Simulation summary

* FeNiSn2 in P6/mmm: MACE-MPA-0 (machine-learned potential) formation energy -0.10 eV/atom
* HfPtS2Se2 in Imm2, (110) face, t_film = 15.8 Å: DFT-PBE ionization potential 5.60 eV
* Mo3N4W in Fmm2, point defect C_N (next to 5 Mo and 1 W), 1 of 12 replaced: DFT-PBE (remark: doubtful: it includes the strain energy of another functional's geometry) substitution energy 0.09 eV
* AlAs3GaIn in P3m1, (11-20) face, t_film = 8.2 Å: DFT (LDA) computed smallest direct gap 1.204 eV
* AgCuS in Pnma, Se substituting for S, 1 in 8: LAK (remark: doubtful: it includes the strain energy of another functional's geometry) substitution energy 0.34 eV
* GaInN2 in P3m1: DFT-PBEsol computed band gap 0.31 eV [lab value: In0.5Ga0.5N (alloy, wurtzite, P63mc): band gap = 1.75 eV (film, 295 K, optical absorption)]
* NNaO2 in Imm2, (110) face, t_film = 11.9 Å: DFT-PBEsol surface energy 0.12 J/m2
* SSeW, point defect V_S⁰ in a sheet, 36-atom supercell, elemental reference states: DFT-PBE (remark: doubtful: it includes the strain energy of another functional's geometry) formation energy 3.04 eV
* Lu in P63/mmc, (0001) face, t_film = 5.5 Å: DFT-PBE mean distance to the nearest neighbour 3.296 Å, distance between the film's outermost nuclei 2.601 Å, shortest distance between two atoms 3.296 Å
* Au2P3 in C2/m: PBE+D3 computed gap between filled and empty levels 0.000 eV
* zinc-blende CdS, (110) face, t_film = 6.2 Å: PBE+D3 ionization potential 5.71 eV [lab value: CdS (phase not stated): ionisation energy = 6.7 eV (single crystal, (110) face, 1x1 surface)]
* HfZr in R-3m: DFT-PBEsol density of states within about 0.2 eV of the Fermi level 1.534 states/eV per atom, mean Fermi velocity 4.426 10⁵ m/s
* alpha-quartz SiO2 in P3221, (0001) surface, 5.5 Å film: DFT-PBEsol electron affinity 4.77 eV [lab value: SiO2 (amorphous): electron affinity = 0.9 eV (298 K)]
* LuN3Sc2 in P-3m1: DFT-PBEsol bulk modulus 201 GPa
* rock-salt PbSe in Fm-3m, (001) face, t_film = 12.2 Å: RPBE (remark: doubtful: it includes the strain energy of another functional's geometry) surface energy 0.07 J/m2
* PbCdSSe in R3m, neutral S vacancy, 28-atom cell, from the pure elements: r2SCAN+rVV10 formation energy 2.93 eV